DFT results

[r2SCAN+rVV10] W2NaO4I4Cl (Cc): volume = 25 Å³ per atom
[r2SCAN] Zn3Al (P-6m2): volume = 15 Å³ per atom
[r2SCAN] ordered BeSe0.5S0.5 (Pna2_1): volume = 16 Å³ per atom
[r2SCAN] CuCoTi2 (Fm-3m): volume = 14 Å³ per atom
[r2SCAN+rVV10] (PH4)Cl·3HF (P1): volume = 11 Å³ per atom
[r2SCAN] Ca2NaC6S2 (R3m): volume = 16 Å³ per atom
[PBEsol] CaThH4 (P4/mmm): volume = 13 Å³ per atom
[r2SCAN+rVV10] NaAsTeO6 (P321): volume = 11 Å³ per atom
[r2SCAN] Ru2TiGe (P4/mmm): volume = 14 Å³ per atom
[r2SCAN+rVV10] anti-K2NiF4-type K4OBr2: volume = 30 Å³ per atom [expt.: volume 31.25 Å³/atom (diffraction)]
[r2SCAN+rVV10] BeZn2CdTe4 (P-4m2): volume = 28 Å³ per atom
[r2SCAN] yttrium sesquioxide (R-3c): volume = 15 Å³ per atom [expt.: Y2O3 (Ia-3): volume 14.90 Å³/atom (295 K, diffraction)]